1. In₄Se₃ in Pnnm: r2SCAN+D3 volume 27.8 Å³/atom
2. AsCs₃Nb₂Se₁₁ in Cc: HSEsol volume 31.2 Å³/atom [experiment: volume 31.08 Å³/atom (diffraction)]
3. olivine LiNiO₄P: rev-vdW-DF2 volume 9.8 Å³/atom [experiment: volume 9.81 Å³/atom (diffraction)]
4. BaCuSF in P4/nmm: r2SCAN+rVV10 volume 18.7 Å³/atom
5. N₆Sr in Fddd: r2SCAN0 volume 14.8 Å³/atom
6. Os₂Si₃ in Pbcn: optB88-vdW volume 14.4 Å³/atom [experiment: volume 13.74 Å³/atom (diffraction)]
7. Ge₃NaP₃ in Pmc2₁: r2SCAN-L volume 22.7 Å³/atom [experiment: volume 22.51 Å³/atom (93 K, diffraction)]
8. B₄Ce in P4/mbm: r2SCAN-L volume 10.5 Å³/atom [experiment: volume 10.62 Å³/atom (diffraction)]